First-principles data

With r²SCAN+rVV10, we obtain for the Bi4 Na1 Tl1(0 4 1) surface [#63] (remark: perhaps lowered by a distortion) a surface energy per unit area of 0.35 J m⁻². With r²SCAN+rVV10, we obtain for Ga1 Ge1 Li1 [#186] a magnetization M of 0.00 μB/atom. With r2SCAN, we obtain for the neutral Pt vacancy in Al1 Li2 Pt1 [#216] (Pt-rich conditions) a defect formation enthalpy ΔHf of 2.95 eV. Calculations on Hg8 S15 Se1 Sr8 [#1] with r2SCAN yield a volume of 30.6 Å³ per atom. Calculations on Al1 O8 Sr4 Ta1 [#65] with r2SCAN yield an E_form of -3.27 eV/atom. Calculations on the Be2 Hf1(101̄2) surface [#191] with r2SCAN yield a work function of 3.94 eV. Calculations on the Al1 C1 N1 Si1(0 1 0) surface [#26] with r2SCAN yield a surface energy per unit area of 2.29 J m⁻². With RPBE, we obtain for the Ga1 Ge5 Ni1 Y2(1 1 3) surface [#38] a non-dissociative N₂ adsorption energy with the RPBE functional of -0.43 eV. Calculations on the Hf7 O16 Zr1(0 1 1̄) surface [#1] with r2SCAN yield a surface energy per unit area of 1.44 J m⁻². Calculations on yavapaiite-type BaGe(PO4)2 [C2/m] with r²SCAN+rVV10 yield a volume of 12.8 Å³ per atom. When BaGe(PO4)2 (C2/m) is measured, the volume is 12.95 Å³/atom (293 K, diffraction). With r²SCAN+rVV10, we obtain for As24 Mn1 Sb7 Te48 [#8] an E_form of -0.02 eV/atom. With a fit to the RPA's screening (on r²SCAN's bands), we obtain for Ag4 F5 Na1 [#139] an inverse range of the dielectric screening of 1.40 Å⁻¹. Calculations on Cl1 Cu1 O2 Sr2 [#166] (gap: HSE06) with the Bethe-Salpeter equation (on r²SCAN's bands) yield a BSE binding energy of the lowest singlet exciton of 1.377 eV, a first bright exciton energy above S1 of 63 meV, an E(first non-dark singlet) − E(S1) of 63 meV, a total oscillator strength f_tot of the first bright exciton of 0.11 per nm³, an oscillator strength f of the lowest-energy bright exciton, maximized over light polarization of 0.2 per nm³ and a singlet–triplet energy gap ΔEST of 319.6 meV. Calculations on Be1 Ca7 Ge16 O40 [#1] with HSE06 yield a theoretical band gap in the presence of spin-orbit coupling of 4.59 eV, a calculated density of 4.78 g/cc and an E_hull (compound itself excluded from the hull) of 32 meV atom⁻¹. Calculations on B3 O6 Sc1 [#72] with HSE06 yield an E_form of -2.76 eV/atom. With r2SCAN, we obtain for an interstitial Cu atom in Al3 N1 O3 [#166] (remark: with the framework broken) a Cu–host binding energy for a single guest atom of -8.09 eV. Calculations on the Ga3 Zr1(1 1 1) surface [#221] with r2SCAN yield a work function of 4.25 eV. Calculations on the neutral Zn vacancy in Ag1 Al1 Te4 Zn2 [#121] with r²SCAN+rVV10 yield a vacancy-induced Δμ_tot of 0.00 μ_B. Calculations on the (11-20) surface of MgInPSe [R3m] with r²SCAN+rVV10 yield a surface energy per unit area of 0.75 J m⁻². With r²SCAN+rVV10, we obtain for Zn3MnS4 [P3m1] a magnetization M of 0.00 μB/atom. With r2SCAN, we obtain for Co2 Th2 Tl1 [#65] a calculated density of 12.07 g/cc, an E_hull (compound itself excluded from the hull) of -12 meV atom⁻¹, an E_coh per atom of 4.89 eV/atom and a DOS at EF of 0.68 per eV per atom. Calculations on the (001) surface of PbS3 [P21/m] with r²SCAN+rVV10 (remark: from the mean of two faces 0.6 eV apart) yield an electron affinity Eea calculated with a semilocal XC functional of 4.32 eV and a semilocal ionization energy of 4.68 eV. Calculations on Fe4 Ni5 Zn1 [#12] with r2SCAN yield a shear modulus of 76 GPa and a Young's modulus of 199 GPa. With r2SCAN, we obtain for the C27 Si26 Ti1(1 1 1) surface [#216] (remark: may be polar) a surface energy per unit area of 3.86 J m⁻².